With GFN1-xTB (tight binding), we obtain for ordered Al0.5Ga0.5P0.75As0.25 in Amm2, no. 38 (1 + 1 superlattice) a volume of 22.0 Å³/atom.
Calculations on CuAu-ordered Al0.5Ga0.5As in P-4m2, no. 115 with GFN1-xTB (tight binding) yield a volume of 22.8 Å³/atom.
With MACE-MPA-0 (machine-learned potential), we obtain for GaScCu2O4 in P-6m2, no. 187 (2 + 2 superlattice) a volume of 12.4 Å³/atom.
As measured, Pt (Fm-3m) has a volume of 15.08 Å³/atom (diffraction). Calculations on hcp Pt in P63/mmc with CHGNet 0.3.0 (machine-learned potential) yield a volume of 15.7 Å³/atom.
Calculations on ordered Al0.5Ga0.5P in P-4m2, no. 115 (3 + 3 superlattice) with GFN1-xTB (tight binding) yield a volume of 21.9 Å³/atom.
With EAM (force field), we obtain for Ni4PtCuFe2 in P2/m, no. 10 (1 + 1 superlattice) a volume of 11.4 Å³/atom.
In the lab, AlAg (R-3m) shows a volume of 17.18 Å³/atom (diffraction). Calculations on AlAg in Pmma (1 + 1 superlattice) with EAM (force field) yield a volume of 16.9 Å³/atom.
Calculations on ordered Al0.5Ga0.5BP2 in P3m1, no. 156 (1 + 1 superlattice) with PBEsol yield a volume of 15.7 Å³/atom.
Calculations on TiHfCN in P3m1, no. 156 (3 + 3 superlattice) with MACE-MPA-0 (machine-learned potential) yield a volume of 11.1 Å³/atom.
With PBE, we obtain for NiPt2TiSi4 in Pm, no. 6 a volume of 14.8 Å³/atom.
Calculations on NiCoFe2B4 in Pm, no. 6 (2 + 2 superlattice) with MACE-MPA-0 (machine-learned potential) yield a volume of 7.8 Å³/atom.
Calculations on Ni2PdPt3CoFe in Pmm2, no. 25 (2 + 2 superlattice) with PBE yield a volume of 13.5 Å³/atom.
Calculations on ordered Mo0.5W0.5O3 in P2_1/m, no. 11 (2 + 2 superlattice) with LDA yield a volume of 13.6 Å³/atom.
Calculations on NbTaCS in Imm2, no. 44 with r2SCAN yield a volume of 13.4 Å³/atom.
With PET-OMAD-S (machine-learned potential), we obtain for ordered Cd0.5Zn0.25Hg0.25S0.5Se0.5 in R3m, no. 160 (1 + 1 superlattice) a volume of 25.1 Å³/atom.
Calculations on ordered W0.5Mo0.5Se0.5S0.5Te in P3m1, no. 156 (1 + 1 superlattice) with r2SCAN+rVV10 yield a volume of 22.2 Å³/atom.